Computed values

With PET-OMat-S (machine-learned potential), we obtain for HfNbAg (space group P4/nmm) an arithmetic mean of the Voigt and Reuss shear moduli of 46.72 GPa, a polycrystalline Young's modulus (Hill) of 124.5 GPa, an elastic tensor component C11 of 171.7 GPa, an elastic tensor component C12 of 103.9 GPa, an elastic tensor component C13 of 96.37 GPa and an elastic tensor component C33 of 179.8 GPa.
With PET-OMat-S (machine-learned potential), we obtain for monoclinic Zr6Al2GaN3 (space group C2/m) an arithmetic mean of the Voigt and Reuss shear moduli of 61.94 GPa, a polycrystalline Young's modulus (Hill) of 159.0 GPa, a highest zone-center phonon frequency of the computed cell of 507.0 cm⁻¹, an alloy formation enthalpy from the R-3m parent compounds Zr2GaN and Zr2AlN of 4.830 meV atom⁻¹, a Poisson's ratio νH in the Hill approximation of 0.284 and a longitudinal acoustic velocity (polycrystalline average) of 5.856 km s⁻¹.
With PET-OMAD-S (machine-learned potential), we obtain for V5B2C (space group I4/mcm) an arithmetic mean of the Voigt and Reuss shear moduli of 183.2 GPa, a polycrystalline Young's modulus (Hill) of 444.2 GPa, an elastic tensor component C11 of 546.8 GPa, an elastic tensor component C12 of 91.43 GPa, an elastic tensor component C13 of 150.2 GPa and an elastic tensor component C33 of 441.2 GPa.
With EAM (force field), we obtain for orthorhombic CuAl5 (space group Pmmm) an arithmetic mean of the Voigt and Reuss shear moduli of 46.74 GPa, a polycrystalline Young's modulus (Hill) of 124.4 GPa, a Poisson's ratio νH in the Hill approximation of 0.331, a longitudinal acoustic velocity (polycrystalline average) of 7.016 km s⁻¹, a polycrystalline transverse sound velocity of 3.526 km s⁻¹ and a Debye temperature (elastic) of 481.6 K.
Calculations on trigonal BaInSnH (space group P3m1) with PBEsol yield an arithmetic mean of the Voigt and Reuss shear moduli of 28.02 GPa, a polycrystalline Young's modulus (Hill) of 67.40 GPa, an elastic tensor component C11 of 99.09 GPa and an elastic tensor component C12 of 25.97 GPa.
Calculations on monoclinic ordered Ga6Te0.5Se2.5S2 (space group P2/m) with MACE-MPA-0 (machine-learned potential) yield an arithmetic mean of the Voigt and Reuss shear moduli of 15.39 GPa, a polycrystalline Young's modulus (Hill) of 41.08 GPa, a highest zone-center phonon frequency of the computed cell of 184.1 cm⁻¹, an alloy formation enthalpy from the R-3m parent compounds Ga6Se3S2 and Ga6Te3S2 of 1.369 meV atom⁻¹, a Poisson's ratio νH in the Hill approximation of 0.335 and a longitudinal acoustic velocity (polycrystalline average) of 3.449 km s⁻¹.
With PET-OMat-S (machine-learned potential), we obtain for monoclinic Fe3Ni2Cu (space group C2) an arithmetic mean of the Voigt and Reuss shear moduli of 59.99 GPa, a polycrystalline Young's modulus (Hill) of 157.6 GPa, a highest zone-center phonon frequency of the computed cell of 281.5 cm⁻¹, a Poisson's ratio νH in the Hill approximation of 0.314, a longitudinal acoustic velocity (polycrystalline average) of 5.109 km s⁻¹ and a polycrystalline transverse sound velocity of 2.662 km s⁻¹.
Calculations on monoclinic In3SbS6 (space group P2_1/m) with PBEsol yield an arithmetic mean of the Voigt and Reuss shear moduli of 18.51 GPa, a polycrystalline Young's modulus (Hill) of 45.95 GPa, a Poisson's ratio νH in the Hill approximation of 0.241, a longitudinal acoustic velocity (polycrystalline average) of 3.363 km s⁻¹ and a polycrystalline transverse sound velocity of 1.963 km s⁻¹.
Calculations on monoclinic ordered PbSi3.5Ge0.5 (space group Cm) with PET-OMAD-S (machine-learned potential) yield an arithmetic mean of the Voigt and Reuss shear moduli of 33.98 GPa, a polycrystalline Young's modulus (Hill) of 87.01 GPa, a highest zone-center phonon frequency of the computed cell of 472.4 cm⁻¹, an alloy formation enthalpy from the Imm2 parent compounds PbSi4 and PbGe4 of -7.804 meV atom⁻¹, a Poisson's ratio νH in the Hill approximation of 0.280 and a longitudinal acoustic velocity (polycrystalline average) of 4.801 km s⁻¹.
Calculations on Ti3Pt2NiGe3 (space group Imm2) with MACE-MPA-0 (machine-learned potential) yield an arithmetic mean of the Voigt and Reuss shear moduli of 54.99 GPa, a polycrystalline Young's modulus (Hill) of 147.3 GPa, a Poisson's ratio νH in the Hill approximation of 0.339, a longitudinal acoustic velocity (polycrystalline average) of 5.094 km s⁻¹, a polycrystalline transverse sound velocity of 2.513 km s⁻¹ and a Debye temperature (elastic) of 325.6 K.
With EAM (force field), we obtain for γ′-trinickel aluminide (space group Pm-3m) an arithmetic mean of the Voigt and Reuss shear moduli of 43.52 GPa, a polycrystalline Young's modulus (Hill) of 115.8 GPa, an elastic tensor component C11 of 146.2 GPa, an elastic tensor component C12 of 98.27 GPa, an elastic tensor component C44 of 64.85 GPa and a Poisson's ratio νH in the Hill approximation of 0.331. In experiments on it, the shear modulus is 77 GPa (γ', polycrystalline average), the Young's modulus is 203.1 GPa (L1_2), the C11 is 227 GPa (γ'), the C12 is 149 GPa (L1_2, extrapolated to 0 K), the C44 is 125 GPa (quoted from Yoo) and the Poisson's ratio is 0.3 (L1_2).
Calculations on trigonal ordered Rb0.5K0.5AgTe (space group P-3m1) with MACE-MPA-0 (machine-learned potential) yield an arithmetic mean of the Voigt and Reuss shear moduli of 11.99 GPa, a polycrystalline Young's modulus (Hill) of 30.20 GPa, an elastic tensor component C11 of 63.11 GPa, an elastic tensor component C12 of 29.19 GPa, an elastic tensor component C13 of 7.25 GPa and an elastic tensor component C33 of 18.51 GPa.
With MACE-MPA-0 (machine-learned potential), we obtain for orthorhombic ordered Ba3Hf1.5Zr0.5O7 (space group Amm2) an arithmetic mean of the Voigt and Reuss shear moduli of 67.00 GPa, a polycrystalline Young's modulus (Hill) of 170.5 GPa, a highest zone-center phonon frequency of the computed cell of 745.9 cm⁻¹, an alloy formation enthalpy from the I4/mmm parent compounds Ba3Hf2O7 and Ba3Zr2O7 of 0.473 meV atom⁻¹, a Poisson's ratio νH in the Hill approximation of 0.273 and a longitudinal acoustic velocity (polycrystalline average) of 5.495 km s⁻¹.
With PET-OMat-S (machine-learned potential), we obtain for monoclinic Co5Pt3Ge4 (space group Pm) an arithmetic mean of the Voigt and Reuss shear moduli of 45.92 GPa, a polycrystalline Young's modulus (Hill) of 126.6 GPa, a highest zone-center phonon frequency of the computed cell of 269.3 cm⁻¹, a Poisson's ratio νH in the Hill approximation of 0.379, a longitudinal acoustic velocity (polycrystalline average) of 4.387 km s⁻¹ and a polycrystalline transverse sound velocity of 1.939 km s⁻¹.
Calculations on Hg2Zn2SeTe3 (space group P3m1) with Stillinger-Weber (force field) yield an arithmetic mean of the Voigt and Reuss shear moduli of 17.92 GPa, a polycrystalline Young's modulus (Hill) of 47.92 GPa, an elastic tensor component C11 of 75.98 GPa, an elastic tensor component C12 of 38.19 GPa, an elastic tensor component C13 of 34.37 GPa and an elastic tensor component C33 of 75.26 GPa.
With MACE-MPA-0 (machine-learned potential), we obtain for trigonal Hg4Mg8TeS7Se4 (space group P3m1) an arithmetic mean of the Voigt and Reuss shear moduli of 14.31 GPa, a polycrystalline Young's modulus (Hill) of 38.93 GPa, an elastic tensor component C11 of 69.71 GPa, an elastic tensor component C12 of 34.95 GPa, an elastic tensor component C13 of 33.51 GPa and an elastic tensor component C33 of 74.09 GPa.
With GFN1-xTB (tight binding), we obtain for orthorhombic ordered Hf0.125Zr0.125Ti0.75N (space group Fmmm) an arithmetic mean of the Voigt and Reuss shear moduli of 115.9 GPa, a polycrystalline Young's modulus (Hill) of 297.1 GPa, a highest zone-center phonon frequency of the computed cell of 542.8 cm⁻¹, an alloy formation enthalpy from the Pmmm parent compounds HfTi3N4 and ZrTi3N4 of 4.451 meV atom⁻¹, a Poisson's ratio νH in the Hill approximation of 0.281 and a longitudinal acoustic velocity (polycrystalline average) of 7.176 km s⁻¹.
Calculations on tetragonal Zr4CoPt (space group I422) with PET-OMat-S (machine-learned potential) yield an arithmetic mean of the Voigt and Reuss shear moduli of 18.31 GPa, a polycrystalline Young's modulus (Hill) of 52.37 GPa, an elastic tensor component C11 of 162.6 GPa, an elastic tensor component C12 of 133.7 GPa, an elastic tensor component C13 of 97.02 GPa and an elastic tensor component C33 of 150.4 GPa.
Calculations on rhombohedral YInSe2 (space group R3m) with r²SCAN yield an arithmetic mean of the Voigt and Reuss shear moduli of 18.95 GPa, a polycrystalline Young's modulus (Hill) of 48.76 GPa, an elastic tensor component C11 of 67.41 GPa, an elastic tensor component C12 of 23.20 GPa, an elastic tensor component C13 of 22.21 GPa and an elastic tensor component C33 of 72.47 GPa.
Calculations on trigonal Rh3NiGa2 (space group P-3m1) with MACE-MPA-0 (machine-learned potential) yield an arithmetic mean of the Voigt and Reuss shear moduli of 57.23 GPa, a polycrystalline Young's modulus (Hill) of 156.7 GPa, an elastic tensor component C11 of 303.9 GPa, an elastic tensor component C12 of 167.9 GPa, an elastic tensor component C13 of 129.9 GPa and an elastic tensor component C33 of 327.6 GPa.
With PET-OMat-S (machine-learned potential), we obtain for orthorhombic ordered NbPdSi0.5Ge0.5 (space group Pmn2_1) an arithmetic mean of the Voigt and Reuss shear moduli of 75.76 GPa, a polycrystalline Young's modulus (Hill) of 199.7 GPa, a highest zone-center phonon frequency of the computed cell of 350.0 cm⁻¹, an alloy formation enthalpy from the Pnma parent compounds NbPdSi and NbPdGe of 1.603 meV atom⁻¹, a Poisson's ratio νH in the Hill approximation of 0.318 and a longitudinal acoustic velocity (polycrystalline average) of 5.683 km s⁻¹.
With PBE0, we obtain for rhombohedral ordered ZrPtGe0.5Si0.5 (space group R3m) an arithmetic mean of the Voigt and Reuss shear moduli of 74.20 GPa, a polycrystalline Young's modulus (Hill) of 193.9 GPa, a Poisson's ratio νH in the Hill approximation of 0.306, a longitudinal acoustic velocity (polycrystalline average) of 5.220 km s⁻¹, a polycrystalline transverse sound velocity of 2.757 km s⁻¹ and a Debye temperature (elastic) of 343.4 K.
Calculations on HgZn4S4Se (space group Imm2) with Stillinger-Weber (force field) yield an arithmetic mean of the Voigt and Reuss shear moduli of 26.09 GPa, a polycrystalline Young's modulus (Hill) of 70.48 GPa, a Poisson's ratio νH in the Hill approximation of 0.351, a longitudinal acoustic velocity (polycrystalline average) of 4.681 km s⁻¹, a polycrystalline transverse sound velocity of 2.245 km s⁻¹ and a Debye temperature (elastic) of 270.4 K.
Calculations on orthorhombic Co3Ni5 (space group Cmmm) with PET-OMat-S (machine-learned potential) yield an arithmetic mean of the Voigt and Reuss shear moduli of 95.83 GPa, a polycrystalline Young's modulus (Hill) of 246.2 GPa, a Poisson's ratio νH in the Hill approximation of 0.284, a longitudinal acoustic velocity (polycrystalline average) of 5.932 km s⁻¹, a polycrystalline transverse sound velocity of 3.256 km s⁻¹ and a Debye temperature (elastic) of 488.9 K.
Calculations on hexagonal Y3RhIn2Al3 (space group P-62m) with PBEsol yield an arithmetic mean of the Voigt and Reuss shear moduli of 55.66 GPa, a polycrystalline Young's modulus (Hill) of 137.2 GPa, an elastic tensor component C11 of 141.2 GPa, an elastic tensor component C12 of 45.84 GPa, an elastic tensor component C13 of 62.59 GPa and an elastic tensor component C33 of 149.2 GPa.
Calculations on trigonal TiIn3Al4N8 (space group P3m1) with PET-OMat-S (machine-learned potential) yield an arithmetic mean of the Voigt and Reuss shear moduli of 61.81 GPa, a polycrystalline Young's modulus (Hill) of 162.0 GPa, an elastic tensor component C11 of 223.2 GPa, an elastic tensor component C12 of 95.21 GPa, an elastic tensor component C13 of 92.99 GPa and an elastic tensor component C33 of 280.2 GPa.
With PET-OMat-S (machine-learned potential), we obtain for Fe5Co6Ge (space group Immm) an arithmetic mean of the Voigt and Reuss shear moduli of 75.02 GPa, a polycrystalline Young's modulus (Hill) of 196.5 GPa, a highest zone-center phonon frequency of the computed cell of 278.1 cm⁻¹, a Poisson's ratio νH in the Hill approximation of 0.310, a longitudinal acoustic velocity (polycrystalline average) of 5.687 km s⁻¹ and a polycrystalline transverse sound velocity of 2.986 km s⁻¹.
Calculations on monoclinic Ta3NbV (space group C2/m) with PET-OMat-S (machine-learned potential) yield an arithmetic mean of the Voigt and Reuss shear moduli of 24.34 GPa, a polycrystalline Young's modulus (Hill) of 69.81 GPa and a Poisson's ratio νH in the Hill approximation of 0.434.
With PET-OMAD-S (machine-learned potential), we obtain for ZrSeS (space group Imma) an arithmetic mean of the Voigt and Reuss shear moduli of 24.56 GPa, a polycrystalline Young's modulus (Hill) of 60.69 GPa, an alloy formation enthalpy from the Fd-3m parent compounds ZrS2 and ZrSe2 of -1.145 meV atom⁻¹, a Poisson's ratio νH in the Hill approximation of 0.236, a longitudinal acoustic velocity (polycrystalline average) of 3.873 km s⁻¹ and a polycrystalline transverse sound velocity of 2.278 km s⁻¹.
Calculations on tetragonal ordered Mg0.5Zn0.5Hf2 (space group P4/mmm) with MACE-MPA-0 (machine-learned potential) yield an arithmetic mean of the Voigt and Reuss shear moduli of 44.53 GPa, a polycrystalline Young's modulus (Hill) of 115.3 GPa, an elastic tensor component C11 of 166.8 GPa, an elastic tensor component C12 of 35.69 GPa, an elastic tensor component C13 of 82.38 GPa and an elastic tensor component C33 of 107.9 GPa.
Calculations on monoclinic ordered Hf0.25Zr0.75S1.5Se0.5 (space group Cm) with MACE-MPA-0+D3(BJ) (machine-learned potential) yield an arithmetic mean of the Voigt and Reuss shear moduli of 24.74 GPa, a polycrystalline Young's modulus (Hill) of 61.50 GPa and a Poisson's ratio νH in the Hill approximation of 0.243.
Calculations on orthorhombic ordered Hf1.5Ti4.5Ga2N (space group Fmmm) with PET-OMAD-S (machine-learned potential) yield an arithmetic mean of the Voigt and Reuss shear moduli of 48.54 GPa, a polycrystalline Young's modulus (Hill) of 129.1 GPa, a highest zone-center phonon frequency of the computed cell of 658.2 cm⁻¹, an alloy formation enthalpy from the P4/mmm parent compounds Ti6Ga2N and Hf6Ga2N of 14.94 meV atom⁻¹, a Poisson's ratio νH in the Hill approximation of 0.330 and a longitudinal acoustic velocity (polycrystalline average) of 4.990 km s⁻¹.